Simulation summary

compound	space group	case	method	remark	result	measured
SrCaPt3Zn	R3m	at 10 GPa	r2SCAN	-	atomic volume 18 Å³/atom	-
NaAuO2 (sodium aurate)	#63	-	PBEsol	-	atomic volume 15 Å³/atom	-
SrAuH3	#160	-	LDA	doubtful: it relaxed to a cell whose proportions differ from the given one's by over 8%	atomic volume 13 Å³/atom	-
Na8Se3O	#221	-	PET-OMAD-S (machine-learned potential)	doubtful: the cell and its end members may not have kept one structure	mixing enthalpy with respect to Fm-3m Na2Se and Fm-3m Na2O 64.61 meV atom⁻¹	-
Ba2Al3Ag	R-3m	-	PBEsol	-	bulk modulus K 47 GPa	-
phenacite-type germanium(IV) nitride	-	at 15 GPa	r²SCAN+D3(BJ)-ATM	-	static relative permittivity 10	Ge3N4 (amorphous): static permittivity = 8 (CVD film)
Pd2InHf	P4/mmm	-	PBEsol	without LO-TO splitting	ω_max(Γ) 165 cm⁻¹	-
YPt2Ag3	#44	-	MS1	-	calculated VBM–CBM gap 0.0 eV	-
Sn2Pb3Se2Te3	R3m	-2.4% uniaxial strain along [1-100]	r2SCAN	-	calculated direct band gap 0.463 eV	-
Pb3PtS7Te	#160	-	r²SCAN+rVV10	-	electron effective mass m* 0.59 mₑ	-
Sn3Ge2C	I-4m2	-2% uniaxial strain along [001]	revTPSS	-	calculated VBM–CBM gap 0.0 eV	-
KNaCuAs	Ama2	-	HSE06	-	average distance between K and its 15 nearest neighbours 3.522 Å	-
In2Al2PBi3	#156	-	PBEsol	-	atomic volume 32 Å³/atom	-
MgCdZn2S4	P-42m	-	DD-RSH-CAM+SOC	-	calculated direct band gap 3.816 eV	-
MgTiRhGa	#216	-	WC	-	direction-averaged hole mass m_h (harmonic mean) 0.925 mₑ	-
FrOsF6	#166	-	PBEsol	-	atomic volume 20 Å³/atom	-
Na2HgSiS4	#121	-1.5% uniaxial strain along [110]	PBEsol	-	strain energy 1.053 meV atom⁻¹; applied uniaxial stress (σ > 0 for tension) -0.941 GPa	-
InAl3As2Sb2	#160	at 6 GPa	HSE06	-	calculated direct band gap 1.434 eV	-
ZrPd3Au2	#65	-2% biaxial strain in the (001) plane	PBEsol	-	mean density of states in a window of roughly ±0.2 eV centred on E_F 0.369 states/eV per atom; strain energy 9.722 meV atom⁻¹; mean in-plane normal stress in the tension-positive convention -5.048 GPa	-
W2Ni	#65	-	HSE06	-	atomic volume 14 Å³/atom	-
CaYAu2Zn2	#12	-	HSE06	-	mean density of states in a window of roughly ±0.4 eV centred on E_F 0.512 states/eV per atom	-
Cd4Hg2S4TeSe	#1	+4.5% biaxial strain in the (001) plane, other dimensions held	MACE-MPA-0 (machine-learned potential)	-	lowest ω_opt(Γ) (< 0 if imaginary) 18.00 cm⁻¹	-
MgK2ZnF6	#225	-	GAM	-	Poisson's ratio (Voigt–Reuss–Hill average) 0.270; longitudinal sound speed in the polycrystalline material 5.925 km/s; S-wave velocity of the polycrystalline material 3.325 km/s; θ_D^el 460.5 K	-
SrCdCu4O6	#25	+1.2% biaxial strain in the (001) plane	MACE-MPA-0 (machine-learned potential)	-	lowest ω_opt(Γ) (< 0 if imaginary) 48.46 cm⁻¹	-
Nb2NiAl3	R-3m	-	r2SCAN	-	mean density of states in a window of roughly ±0.4 eV centred on E_F 0.568 states/eV per atom; maximum zone-centre phonon frequency ω_max of the modelled cell 541.1 cm⁻¹	-
Sc3Pd2Ni	#123	-3% uniaxial strain along [110]	r²SCAN+SOC	-	mean density of states in a window of roughly ±0.2 eV centred on E_F 0.589 states/eV per atom; applied uniaxial stress (σ > 0 for tension) -3.641 GPa	-
MgWRh2	#123	-	PBEsol	-	lowest ω_opt(Γ) (< 0 if imaginary) 136.5 cm⁻¹	-
ZrMo2O8	Pmn21	+2% uniaxial strain along [010]	r2SCAN	-	strain energy 0.879 meV atom⁻¹; applied uniaxial stress (σ > 0 for tension) 0.747 GPa	-
CoPdSn2	#164	on the lattice of CoCuSn2	HSE06	-	mean density of states in a window of roughly ±0.2 eV centred on E_F 0.405 states/eV per atom; mean carrier speed at the Fermi energy 8.680 10⁵ m/s	-
MgPt2Zn	#123	-	r2SCAN	-	atomic volume 15 Å³/atom	-
Sr3Ag2Mg2P4	#164	-2% biaxial strain in the (10-10) plane	HSE06	-	atomic volume 23 Å³/atom	-
Ga3PO7	R3m	-	r2SCAN	-	atomic volume 11 Å³/atom	volume = 10.98 Å³/atom (293 K, diffraction)